Simulation summary

Task: estimate the r²SCAN result for YSc3InN5 (I4mm, tetragonal).
Answer: hole conductivity effective mass (directional harmonic mean) 0.386 m₀, G_VRH 136.3 GPa, modulus of elasticity (Hill average) 331.0 GPa, C11 384.3 GPa and C12 75.96 GPa

In the lab, Ni2MnSn (Fm-3m) shows a saturation moment per atom of 1 μB (L2_1 Heusler, 3 K, SQUID M(H) extrapolated from 7 T).
Task: estimate the r2SCAN+rVV10 result for Heusler Ni2MnSn (Fm-3m, cubic).
Answer: net spin moment 1.09 μB per atom

Q: What does GGA-PBE give for TiWO5 (Pmn21, orthorhombic)?
A: The calculated minimum direct band gap is 1.873 eV.

Task: estimate the MACE-MPA-0 (machine-learned potential) result for TiGeN2O (Cc, monoclinic).
Answer: bulk modulus K 59 GPa

Task: estimate the LAK result for an atomically thin sheet of SnHfO3 (R-3, rhombohedral) (1L) (remark: doubtful: it includes the strain energy of another functional's geometry).
Answer: ΔEf -2.86 eV/atom

In experiments on NiTe2 (Pa-3), a = 6.374 Å (pyrite, synthesized under high pressure).
Task: estimate the r²SCAN result for NiTe2 (Pa-3, cubic).
Answer: lattice parameter a 6.386 Å

Q: What does PET-OMat-S (machine-learned potential) give for the (11-20) face of SrPtZnGa (R3m, rhombohedral) (6.5 Å thick layer)?
A: The specific surface energy is 0.72 J/m².

Q: What does r2SCAN+rVV10+SOC give for the (10-10) face of AuCuSn2 (P-3m1, trigonal) (3.7 Å thick layer) (remark: doubtful: it includes the strain energy of another functional's geometry)?
A: The specific surface energy is 0.81 J/m².

Q: What does DFT-LDA give for an atomically thin sheet of TaNbS2Se2 (C2/m, monoclinic) (1L)?
A: The D(E) averaged from about 0.2 eV below to about 0.2 eV above EF is 0.543 states/eV per atom.

Q: What does PET-MAD-S 1.6 (machine-learned potential) give for Si2CGe (Pmc21, orthorhombic)?
A: The V/N is 14.8 Å³/atom.

Q: What does GGA-PBE give for Sc substituting for Ti in TiWAl6 (P4/mmm) (1 in 4)?
A: The D(E) averaged from about 0.4 eV below to about 0.4 eV above EF is 0.357 states/eV per atom.

Q: What does BLYP give for neutral V_N (site 3 of 6) in InAl5N6 (Cm, monoclinic) (36-atom simulation cell) (remark: doubtful)?
A: The total spin magnetic moment of the cell is 0.423 μB and the largest on-site spin moment is 0.104 μB.

Q: What does GGA-PBE give for S_P (site 1 of 4) in Al5P4As (R3m, rhombohedral) (1/12 substitution)?
A: The lattice parameter a is 3.924 Å, the length of lattice vector c is 48.02 Å, the doped-site bond distance d_avg, averaged over the 4 nearest neighbours is 2.457 Å and the volume change per atom is -0.273 %.

Q: What does GGA-PBE give for the (0 0 1) face of Al4GeO8 (C2/m, monoclinic) (15.2 Å thick layer)?
A: The valence band maximum below the vacuum level is 6.58 eV.

Task: estimate the GGA-PBEsol result for a neutral K interstitial in KCu4S3 (P4/mmm) (32-atom cell).
Answer: maximum host-atom displacement 1.236 Å

When Fe2SiO4 (Fd-3m) is measured, the volume is 9.98 Å³/atom (296 K, diffraction).
Task: estimate the CHGNet 0.3.0 (machine-learned potential) result for gamma-Fe2SiO4 (Fd-3m).
Answer: V/N 10.5 Å³/atom

Q: What does DFT-LDA give for the (11-20) face of Hg4ZnS5 (R3m, rhombohedral) (6.2 Å thick layer) (remark: doubtful: it includes the strain energy of another functional's geometry)?
A: The specific surface energy is 0.39 J/m².

Task: estimate the PET-OMat-S (machine-learned potential) result for Sb substituting for Sn (site 2 of 3) in Sn3GeO8 (P2) (1 in 6).
Answer: ΔE_sub 1.27 eV

Q: What does GGA-PBE give for a (010) film of Ta2O5 (about 13 Å thick, with S for the outermost O)?
A: The D(E) averaged from about 0.2 eV below to about 0.2 eV above EF is 0.276 states/eV per atom.

Q: What does PBE+D3(BJ) give for In_Sn (site 2 of 3) in Ge2Sn3SiN8 (Pm, monoclinic) (1/6 substitution) (remark: doubtful: the moment doesn't fit the electron count, so bands are partly filled on this k-mesh)?
A: The total spin magnetic moment of the cell is 0.892 μB and the largest on-site spin moment is 0.088 μB.

Q: What does GGA-PBEsol give for neutral V_P in CuPt-ordered Ga2PAs (28-atom simulation cell) (remark: doubtful)?
A: The total spin magnetic moment of the cell is 1.033 μB.

Task: estimate the r²SCAN result for In3AsSb2 (I-4m2, tetragonal).
Answer: V/N 32.9 Å³/atom

Task: estimate the GGA-PBEsol result for the (0 0 1) face of GeSiN2O (P21, monoclinic) (19.2 Å thick layer).
Answer: E_vac − E_CBM 3.75 eV

Task: estimate the GGA-PBE result for an atomically thin sheet of NbMoSe4 (remark: doubtful).
Answer: D(E) averaged from about 0.4 eV below to about 0.4 eV above EF 0.546 states/eV per atom

Q: What does GGA-PBEsol give for K3LiNb4O12 (R3m)?
A: The electron effective mass is 0.76 m₀.

Task: estimate the DFT-LDA result for the (11-20) face of InAlSb2 (R3m, rhombohedral) (9.1 Å thick layer).
Answer: E_vac − E_CBM 3.96 eV

Task: estimate the r2SCAN+rVV10 result for the (100) surface of LaRhGe3 (I4mm) (6.6 Å film).
Answer: work function 4.03 eV

Task: estimate the DFT-LDA result for the (110) surface of PtAl (P4/mmm) (18.1 Å film).
Answer: D(E) averaged from about 0.2 eV below to about 0.2 eV above EF 0.336 states/eV per atom

Q: What does PW91 give for a (110)-oriented film of Ca (~10 Å thick)?
A: The work function is 2.84 eV.

Task: estimate the GGA-PBEsol result for the (0 1 0) face of CoWP (Pnma, orthorhombic) (3.8 Å thick layer).
Answer: work function 4.63 eV

Task: estimate the GGA-PBEsol result for Se_B in hexagonal HfB2 (1/16 substitution).
Answer: D(E) averaged from about 0.4 eV below to about 0.4 eV above EF 0.234 states/eV per atom

Q: What does r²SCAN give for the (1 0 0) face of AgAl5 (C2/m, monoclinic) (21.2 Å thick layer) (remark: doubtful: it includes the strain energy of another functional's geometry)?
A: The specific surface energy is 0.96 J/m².